Crystal & Symmetry & System & Theory & Volume [Å³/atom] & observed \\
\hline
BiLiSe$_3$ & R-3c & - & GGA-PBE & 25.9 & - \\
PtRuWTi & P4mm & - & GGA-PBEsol & 15.1 & - \\
AlGa$_5$N$_6$ & Cm & under 5 GPa & GFN1-xTB (tight binding) & 12.3 & - \\
RuPtCu2Al8 & C222 & -2.25% biaxial strain in the (001) plane & PET-MAD-S 1.6 (machine-learned potential) & 14.8 & - \\
cubic SrF2 & Fm-3m & - & BLYP & 17.4 & volume = 15.54 Å³/atom (diffraction) \\
H2InTiO4 & Pm & - & GGA-PBE & 9.7 & - \\
open-framework Si (Si24) & - & -1.5% isotropic strain within the (001) plane & spline MEAM (force field) & 20.7 & unstrained Si (Fd-3m): volume = 20.02 Å³/atom (298 K, diffraction) \\
TiZr$_2$SiO$_8$ & Cmmm & uniaxial strain ∥ [100]: -2% & r²SCAN & 10.8 & - \\
rhombohedral TiBaO$_3$ & - & +1.6% isotropic strain within the (10-10) plane & RPBE & 14.3 & unstrained TiBaO3 (R3m): volume = 12.83 Å³/atom (diffraction) \\
SnCa$_3$I$_8$ & P3m1 & -0.5% isotropic strain within the (0001) plane & LDA & 37.5 & - \\
WTa$_3$Hf$_2$C$_6$ & C2 & uniaxial strain ∥ [100]: +2% & GGA-PBE & 11.6 & - \\
TiZrSn$_2$O$_6$ & Pmm2 & uniaxial strain ∥ [010]: +3% & r²SCAN & 13.9 & - \\